Task: estimate the r2SCAN+rVV10 result for cubic TiRu (100) on a monoclinic Ag₂SiS₃ (001) substrate.
Answer: shortest interfacial contact distance 2.47 Å and interfacial dipole energy 0.810 eV

Task: estimate the r2SCAN result for a (100)-oriented surface of Zn₂Sn₂As₃N in C2.
Answer: specific surface energy 0.7 J/m²

Q: What does r2SCAN+rVV10 give for C2/m As2Te3(100) on Pnnm FeSe2(001)?
A: The interface separation energy is 0.527 J/m², the shortest interfacial contact distance is 2.26 Å and the interfacial dipole energy is -0.432 eV.

Task: estimate the r2SCAN+rVV10 with HSE06 band edges result for the orthorhombic KAuO₂ (010)/cubic ZnTe (100) heterojunction.
Answer: Ev(KAuO₂) - Ev(ZnTe) -1.93 eV and Ec(KAuO₂) - Ec(ZnTe) -1.07 eV

Task: estimate the r2SCAN+rVV10 result for rhombohedral RbTmO₂ (101̄1) on an orthorhombic perovskite YScO₃ (100) substrate.
Answer: interface separation energy 1.04 J/m², shortest interfacial contact distance 2.09 Å and interfacial dipole energy -2.75 eV

Task: estimate the r2SCAN+rVV10 result for P63/mmc ZrNi3(0001) on Pmmn RuB2(100).
Answer: interface separation energy 4.40 J/m², shortest interfacial contact distance 2.03 Å and contact potential difference Φ(ZrNi₃) − Φ(RuB₂) -0.436 eV

Q: What does r2SCAN+rVV10 with HSE06 band edges give for the monoclinic V₂O₅ (001)/orthorhombic AlGaN₂ (010) [wurtzite (10-10)] heterojunction?
A: The Ev(V₂O₅) - Ev(AlGaN₂) is -1.57 eV and the Ec(V₂O₅) - Ec(AlGaN₂) is -3.13 eV.

Task: estimate the HSE06+SOC result for InAs0.6875P0.3125/GaAs0.25Sb0.75 on AlP0.0625Sb0.9375(001).
Answer: Ec(GaAs₀.₂₅Sb₀.₇₅) - Ec(InAs₀.₆₈₇₅P₀.₃₁₂₅) 0.420 eV, Ev(InAs₀.₆₈₇₅P₀.₃₁₂₅) - Ev(GaAs₀.₂₅Sb₀.₇₅) -0.577 eV, calculated band gap of InAs₀.₆₈₇₅P₀.₃₁₂₅ 0.451 eV and calculated band gap of GaAs₀.₂₅Sb₀.₇₅ 0.294 eV

Q: What does r2SCAN+rVV10 give for monoclinic YTaO₄ (111̄) on a tetragonal BaS₃ (001) substrate, coincidence cell 2?
A: The interface separation energy is 0.459 J/m², the shortest interfacial contact distance is 2.54 Å and the interfacial dipole energy is -0.0949 eV.

Q: What does r2SCAN+rVV10 with HSE06 band edges give for La (001) on β-YF3-structured YF₃ (111)?
A: The n-type SBH is 2.63 eV.

Q: What does r2SCAN+rVV10 give for F-43m ZnS(110) on Fm-3m PbS(110)?
A: The interface separation energy is 0.393 J/m², the shortest interfacial contact distance is 2.35 Å and the interfacial dipole energy is 1.10 eV.

Task: estimate the r2SCAN+rVV10 result for half-Heusler DyNiSb (110) on a cubic Mg₂Ge (110) substrate.
Answer: interface separation energy 1.81 J/m², shortest interfacial contact distance 2.43 Å and interfacial dipole energy -0.0226 eV

Q: What does r2SCAN+rVV10 give for 3C-Ag (111) on a trigonal Ge₂Sb₂Te₅ (0001) substrate (remark: this method failed a lab check: work of separation)?
A: The interface separation energy is 0.805 J/m².

Q: What does r2SCAN give for ScSe₅ in Cmcm?
A: The shear modulus of elasticity is 8 GPa and the modulus of elasticity is 21 GPa.

Q: What does r2SCAN+rVV10 with HSE06 band edges give for Pmmn RuB2(110) on Fddd InOF(100) (remark: this method failed a lab check: a barrier's change between two metals on one substrate)?
A: The n-type SBH is -0.474 eV and the p-type SBH is 3.62 eV.

Task: estimate the r2SCAN+rVV10 result for TiN (001) on rock salt-structured KBr (110).
Answer: vertical distance across the interface 2.96 Å

Task: estimate the r2SCAN+rVV10 result for tetragonal Sr₂Nb₅O₉ (001) on a rhombohedral GeTe (112̄0) substrate (remark: this method failed a lab check: work of separation).
Answer: interface separation energy 0.918 J/m²

Task: estimate the r2SCAN+rVV10 result for Fm-3m Ag(111) on P21/c La2SiO5(100) (remark: this method failed a lab check: work of separation).
Answer: interface separation energy 0.748 J/m²

Task: estimate the r2SCAN result for a (110)-oriented surface of L21 Fe₂VSi.
Answer: specific surface energy 2.4 J/m²

Task: estimate the r2SCAN+rVV10 result for tetragonal Ba₂HfS₄ (001) on a cubic GeTe (100) substrate.
Answer: interface separation energy 0.513 J/m², shortest interfacial contact distance 2.32 Å and interfacial dipole energy -1.66 eV

Task: estimate the r2SCAN+rVV10 result for cubic Ge (100) on a cubic CaS (100) substrate.
Answer: interface separation energy 0.960 J/m², shortest interfacial contact distance 2.51 Å and interfacial dipole energy 1.96 eV

Q: What does r2SCAN+rVV10 give for P-43m Cu3TaSe4(110) on R-3m KSmS2(10-14)?
A: The interface separation energy is 0.618 J/m², the shortest interfacial contact distance is 2.20 Å and the interfacial dipole energy is 0.426 eV.

Task: estimate the r2SCAN+rVV10 result for rhombohedral NaHF₂ (011̄2) on a monoclinic BiVO₄ (010) substrate.
Answer: interface separation energy 0.486 J/m², shortest interfacial contact distance 2.35 Å and interfacial dipole energy -1.25 eV

Task: estimate the r2SCAN+rVV10 with HSE06 band edges result for monoclinic MoO₂ (101̄) on monoclinic Ca₃V₂O₈ (100) (remark: this method failed a lab check: a barrier's change between two metals on one substrate).
Answer: n-type SBH 1.68 eV and p-type SBH 3.32 eV

Q: What does r2SCAN with HSE06 band edges give for Be₃Zn/HfO₂ (remark: a learned potential made the glass; doubtful)?
A: The p-type SBH is 4.39 eV.

Task: estimate the r2SCAN+rVV10 result for cubic Li₂Se (110) on a rhombohedral double perovskite Ba₂BiSbO₆ (112̄0) substrate.
Answer: interface separation energy 0.769 J/m², shortest interfacial contact distance 1.86 Å and interfacial dipole energy 0.636 eV

Task: estimate the r2SCAN+rVV10 result for Cmcm NiB(010) on Fm-3m CaO(100).
Answer: shortest interfacial contact distance 2.05 Å and interfacial dipole energy 2.39 eV

Task: estimate the r2SCAN result for Heusler Co₂FeGe in Fm3̄m.
Answer: enthalpy of formation -0.2 eV per atom
Experimentally, Co2FeGe (Fm-3m) has a formation enthalpy of -46.39 kJ/mol (powder, 298 K, high-temperature direct synthesis calorimetry).

Q: What does r2SCAN+rVV10 give for tetragonal TeO₂ (101) on a hexagonal BN (0001) substrate?
A: The interface separation energy is 0.299 J/m², the shortest interfacial contact distance is 3.14 Å and the interfacial dipole energy is 0.242 eV.

Task: estimate the r2SCAN+rVV10 with HSE06 band edges result for the monoclinic AlGa₃N₄ (010) [wurtzite (11-20)]/cubic Cu₃VS₄ (100) heterojunction.
Answer: Ev(AlGa₃N₄) - Ev(Cu₃VS₄) -0.115 eV and Ec(AlGa₃N₄) - Ec(Cu₃VS₄) 1.62 eV

Q: What does r2SCAN+rVV10 give for B3 AlSb (100) on a cubic LiBr (100) substrate?
A: The interface separation energy is 0.249 J/m², the shortest interfacial contact distance is 2.51 Å and the interfacial dipole energy is 1.50 eV.

Q: What does r2SCAN+rVV10 give for Fm-3m Na2Se(110) on Fm-3m CeO2(110)?
A: The interface separation energy is 0.654 J/m², the shortest interfacial contact distance is 2.22 Å and the interfacial dipole energy is 1.00 eV.